compound	symmetry	functional	volume [Å³ per atom]	measured
Ta1 V5	P3̄m1, trigonal	GGA-PBEsol	13.8	-
LaNbO4	I41/amd	HISS	16.3	LaNbO4 (C2/c): volume 13.95 Å³/atom (diffraction)
Ag1 Al1 P2 S1 Se5	P1, triclinic	HSE06+D3	23.4	-
Al4 S4 Se1 Te1	Cm, monoclinic	rVV10	23.4	-